magnesium copper antimonide Mg₂Cu₃Sb (R3̄m) by r2SCAN+D3(BJ)-ATM -> enthalpy of formation -0.08 eV per atom
Hf-Ta-W-Mo compound HfTaWMo (Cmm2) by DFT-LDA -> N(E) within ~0.2 eV of E_F 0.945 states/eV per atom, Fermi velocity averaged over the Fermi surface 4.619 10⁵ m/s
lithium scandium chloride LiScCl₄ (P2/m) by HSE06+D3 (remark: without LO-TO splitting) -> highest-frequency Γ mode without LO–TO splitting 379 1/cm
Rh4Co (C2/m) by AM05 -> N(E) within ~0.4 eV of E_F 1.344 states/eV per atom, electron spin polarization in an energy window around E_F -6.73 %, max. atomic spin moment m_s 1.679 Bohr magnetons
MoTa2VC2 (Pm) by PET-OMAD-S (machine-learned potential) -> V/N 12.5 Å³/atom
HfWS₃Se (P3m1) by MGGAC -> N(E) within ~0.2 eV of E_F 0.238 states/eV per atom
HfSi₃CGe₃ (Pmm2) by HSE06 hybrid DFT -> enthalpy of formation 0.10 eV per atom
V-Pd compound V₅Pd (Cmmm), -0.75% uniaxial strain along [001] by HSE06 hybrid DFT -> calculated energy gap 0.00 eV
magnesium aluminum oxide MgAl₂O₄ (Cmcm), +0.5% uniaxial strain along [001] by r2SCAN meta-GGA -> V/N 8.5 Å³/atom; vs experiment: unstrained MgAl2O4 (Fd-3m): volume = 9.42 Å³/atom (diffraction)
yttrium indium aluminum nitride Y₂In₂AlN₅ (R3̄m), +4.5% shear strain between [0001] and [11-20] by HISS -> calculated energy gap 2.97 eV
La₂TeSeH₂ (P6̄m2) by DFT (PBEsol) -> calculated energy gap 1.57 eV
scheelite-type VYO₄, -2% biaxial strain in the (100) plane by r2SCAN meta-GGA (remark: without LO-TO splitting) -> highest-frequency Γ mode without LO–TO splitting 863 1/cm; vs experiment: unstrained VYO4 (I41/a): highest zone-centre phonon = 829.4 cm⁻¹ (Raman scattering)
molybdenum tin sulfide Mo₂SnS₆ (P3̄m1) by rVV10 -> N(E) within ~0.2 eV of E_F 0.312 states/eV per atom, G_VRH 29.68 GPa, Young's modulus (Voigt–Reuss–Hill average) 73.48 GPa, elastic constant C11 148.7 GPa, elastic constant C12 29.61 GPa, elastic constant C13 19.15 GPa
rubidium potassium cadmium oxide RbKCdO₂ (I4mm) by AFQMC -> E_coh 2.858 eV per atom
Ti6AuAs2 (P-62m) by PET-OMat-S (machine-learned potential) -> bulk modulus K 133 GPa
silver manganese indium telluride AgMn₂InTe₄ (I4̄2m), +1.5% biaxial strain in the (001) plane, other dimensions held by HSE06 hybrid DFT -> calculated energy gap 1.97 eV
Sn₃Ga₃AuCu₂Zr₃ (P1̄) by optB88-vdW -> N(E) within ~0.4 eV of E_F 0.378 states/eV per atom
Zr-Pt-Zn compound ZrPtZn₂ (F4̄3m) by DFT (PBEsol) -> bulk modulus K 153 GPa
BeGeN₂ (I4̄2d), +2.4% biaxial strain in the (001) plane, other dimensions held by HSE03 -> calculated direct gap E_g,dir 4.154 eV; vs experiment: unstrained BeGeN2 (Pmc21): band gap = 4.9 eV (powder, diffuse reflectance)
lead germanide Pb₃Ge₅ (R3m) by vdW-DF-C09 -> enthalpy of formation 0.21 eV per atom
cesium indium bromide CsIn₄Br₅ (I4/m) by rev-vdW-DF2 -> calculated direct gap E_g,dir 1.961 eV
SrCs₂I₃Cl (Immm) by HLE17 (remark: doubtful) -> orientationally averaged effective hole mass (harmonic average) 2.840 mₑ
MgWRh2 (P4/mmm) by PBEsol+DMFT -> largest local d moment surviving at long times in the paramagnet 0.041 Bohr magnetons, largest unscreened (instantaneous) d-shell local moment 1.174 Bohr magnetons, quasiparticle mass enhancement 1/Z 1.063
Ag-In compound AgIn₂ (Fm3̄m) by BEEF-vdW -> enthalpy of formation 0.01 eV per atom